LiBaOH in P4/nmm by HSE06 → theoretical widest gap in the density of states around E_F 3.295 eV, theoretical energy separation between the highest filled and lowest empty states 3.295 eV
Mg2Zn2S3Te in Cm by PBEsol (remark: doubtful) → m_h* (harmonic average over directions) 0.415 m0
MoBiF₆ in R3̄, rhombohedral, neutral vacancy on the Bi sublattice (V_{Bi}), supercell of 32 atoms by HSE06 → theoretical energy separation between the highest filled and lowest empty states 2.243 eV, net magnetic moment of the simulation cell (spin only) 9 Bohr magnetons, max. atomic spin moment m_s 2.005 Bohr magnetons
B₂Al₃In₃Sb₄As₄ in C2, monoclinic by PBEsol → mixing energy relative to BAl₃Sb₂As₂ and BIn₃Sb₂As₂ in the Cmm2 structure 11.51 meV atom⁻¹
La₂InGe₂ in P4/mbm, tetragonal, Zr substituting for La (Zr_{La}), 6.25% Zr doping by PBEsol → mean density of states in a window of roughly ±0.4 eV centred on E_F 0.473 states/eV per atom
Ti₃Co₂Au₃ in P6̄2m, hexagonal by PBEsol → formation energy from the elements -0.47 eV atom⁻¹
Mg₂ZrPt₃ in P3̄m1, trigonal, Cd substituting for Mg (Cd_{Mg}) (site 3 of 3), 1 out of 12 by r2SCAN → substitution energy 0.86 eV
YIrAl4Si2 in P4/mmm, Fe substituting for Al, 1 in 16 by HSE06 (remark: doubtful: it includes the strain energy of another functional's geometry) → substitution energy 0.16 eV
Be3HgS4 in P-43m by MACE-MPA-0 (machine-learned potential) → cell volume per atom 17.1 Å³ per atom
MgGaAs in C2, monoclinic by HSE06 (remark: doubtful) → theoretical E_g (direct) 0.734 eV
Au₄GaSnSb₂ in I4/mmm, tetragonal by r2SCAN → a 5.635 Å, c 11.24 Å
Mg2Zn8Se8TeS in C2 by HSE06 → theoretical E_g 2.49 eV
Ca₂MgTl₄Al₂ in C2/m, monoclinic by LDA → mean density of states in a window of roughly ±0.4 eV centred on E_F 0.414 states/eV per atom
TiCoNiCu in Pmmm, Au substituting for Cu, 1 in 8 by PBEsol → mean density of states in a window of roughly ±0.4 eV centred on E_F 0.463 states/eV per atom
Sc4Li3AgSe8 in I-4 by r2SCAN → m_h* (harmonic average over directions) 0.656 m0, mixing energy relative to ScAgSe₂ and ScLiSe₂ in the P4̄21m structure 0.302 meV atom⁻¹
Ba₂AuSi(112̄0) in R3m, rhombohedral, 8.9 Å thick by PBEsol → surface energy 0.56 J/m²
Sr₂Rh₂GeSi in P4mm, tetragonal, neutral native Si interstitial (Siᵢ), 24-atom cell, μ_i = μ_i(pure element) by r²SCAN+rVV10 → formation energy E_f -0.12 eV
YbPt₂B in P6₂22, hexagonal by r²SCAN+SOC (remark: doubtful: the average over energy may be far from the value at the Fermi level itself, and can even change the other way) → mean density of states in a window of roughly ±0.4 eV centred on E_F 2.742 states/eV per atom
Si₂GeO₆ in C2, monoclinic by DD-r²SCANH → theoretical E_g 9.18 eV
ZrPd₂Sb(101̄0) in P6₃/mmc, hexagonal, 3.8 Å thick by PET-MAD-S 1.6 (machine-learned potential) (remark: doubtful) → surface energy 1.69 J/m²
Mg4NiAu2 in R-3m by PBEsol → single-crystal elastic constant C33 117.6 GPa, single-crystal elastic constant C44 30.63 GPa, Voigt-Reuss-Hill Poisson ratio ν_VRH 0.329, longitudinal wave velocity of the polycrystalline aggregate 4.000 km s⁻¹, transverse sound velocity v_t of the polycrystalline aggregate 2.018 km s⁻¹, elastic Debye temperature θ_D 257.8 K
KCuC₂ in P4/mmm, tetragonal by PET-OMAD-S (machine-learned potential) → cell volume per atom 21.9 Å³ per atom; vs experiment: KCuC2 (P42/mmc): volume 22.92 Å³/atom (diffraction)
CuSbS₂ in P1̄, triclinic, Co substituting for Cu (Co_{Cu}) (2-fold site), 1 out of 8 by DD-r²SCANH → theoretical energy separation between the highest filled and lowest empty states 0.000 eV
beta-NiAl by HSE03 → theoretical E_g 0.00 eV; vs experiment: band gap 0 eV (CsCl structure, metallic, no gap)